Computed values

[HSE06+D3] F3IZn2 (No. 8) (remark: without LO-TO splitting): highest optical phonon frequency at Γ = 482 cm-1
[r²SCAN] MgCu2Ga (P4/mmm): electronic DOS in a window of about ±0.2 eV centered on the Fermi energy = 0.256 states/eV per atom, mean Fermi speed = 11.14 10⁵ m/s
[SCAN] AlAs2Ga2InSb2 (No. 8), -3% axial strain along [001] at fixed cross-section: theoretical electronic band gap = 0.4 eV
[r²SCAN] Bi2O2Se (bismuth oxyselenide) (No. 139), +4.5% shear, axes [001] and [110]: minimum optical phonon frequency ω_min at the Γ point (imaginary modes negative) = 24.26 cm-1
[TM] InSc2Zr (No. 123): heat of formation = -0.3 eV/atom
[HSE] BaHfSb2 (No. 166): theoretical electronic band gap = 0.0 eV
[HSE] Ca2GePSn2 (No. 99): theoretical electronic band gap = 0.0 eV
[GGA-PBEsol] cubic potassium tantalate, -1% strain applied along the [111] axis: volume = 13 Å3/atom; vs expt.: unstrained KTaO3 (Pm-3m): volume 12.69 Å³/atom (298 K, diffraction)
[evGW0@PBEsol] AlN3W (No. 40): theoretical electronic band gap = 2.8 eV
[PET-OMAD-S (machine-learned potential)] AgCu3Ti2 (No. 187): volume = 14 Å3/atom
[GGA-PBEsol] LuNaPo2 (No. 166): heat of formation = -1.0 eV/atom
[GGA-PBEsol] Hf4C2SbTe (P-6m2): single-crystal elastic constant C44 = 123.7 GPa, Poisson's ratio (Hill) = 0.273, aggregate compressional wave velocity VP = 4.716 km/s, shear sound speed (polycrystalline) = 2.636 km/s, ΘD (elastic) = 339.7 K